MgAg (space group R-3m), -3% biaxial strain in the (0001) plane by PBEsol+SOC → density of states within about 0.2 eV of the Fermi energy 0.316 states/eV per atom, mean carrier speed at the Fermi energy 10.46 10⁵ m/s
corundum-type In₂O₃ (space group R-3c, no. 167), -0.8% equibiaxial strain in (0001) by GGA-PBEsol (remark: doubtful) → directionally averaged hole effective mass (harmonic mean) 1.605 m_e
indium silver oxide InAg₇O₄ (space group P2/m, no. 10) by GGA-PBE → directionally averaged hole effective mass (harmonic mean) 0.757 m_e
tungsten molybdenum rhenium selenide W₂MoReSe₈ (space group P3m1, no. 156), at p = 2 GPa by PBE+D3(BJ) → cell volume per atom 18.9 Å³ per atom
HfGe₂TiO₈ (space group C2/m, no. 12), -2% equibiaxial strain in (010) by GGA-PBEsol → conduction-band effective mass 0.48 m_e
cesium rubidium iodide Cs₅RbI₆ (space group P2/m, no. 10) by WC → cell volume per atom 44.5 Å³ per atom
indium aluminum phosphide InAl₃P₄ (space group P3m1, no. 156) by GGA-PBE → cell volume per atom 22.2 Å³ per atom
BiSe (space group P21/c) by DFT-LDA → S-wave velocity of the polycrystalline material 1.268 km s⁻¹, elastic Debye temperature θD 137.8 K
intermetallic TiNi (space group P4/nmm, no. 129) by GGA-PBEsol → density of states within about 0.2 eV of the Fermi energy 1.170 states/eV per atom
intermetallic Fe₂CoNi (space group P4/mmm, no. 123) by WC → density of states within about 0.2 eV of the Fermi energy 1.188 states/eV per atom, mean carrier speed at the Fermi energy 2.448 10⁵ m/s, spin polarization P close to the Fermi level -74.99 %, maximum spin magnetic moment on a single atom 2.691 μB
sodium zinc bromide Na₂ZnBr₄ (space group Pnma, no. 62), -0.75% equibiaxial strain in (001) by PET-OMat-S (machine-learned potential) → cell volume per atom 31.1 Å³ per atom; vs experiment: unstrained Na2ZnBr4 (Pnma): volume = 29.81 Å³/atom (diffraction)
intermetallic AuCu₂ (space group I4/mmm, no. 139) by MACE-MPA-0 (machine-learned potential) → cell volume per atom 14.1 Å³ per atom
strontium copper phosphide SrCuP (space group P6₃/mmc, no. 194) by vdW-DF2 (remark: without LO-TO splitting) → ω_max(Γ) 229 1/cm
HfZrSi₂O₈ (space group Pmmm, no. 47) by HSEsol → calculated minimum vertical band gap 3.398 eV
intermetallic Au₂In₂Bi (space group P3m1, no. 156) by GGA-PBE → formation energy -0.12 eV per atom
yttrium oxide YO (space group F-43m, no. 216), +2% equibiaxial strain in (110) by GGA-PBE → density of states within about 0.2 eV of the Fermi energy 0.794 states/eV per atom, mean carrier speed at the Fermi energy 3.799 10⁵ m/s, ΔE vs. the undeformed cell 8.687 meV/atom, average in-plane stress (tensile positive) 3.667 GPa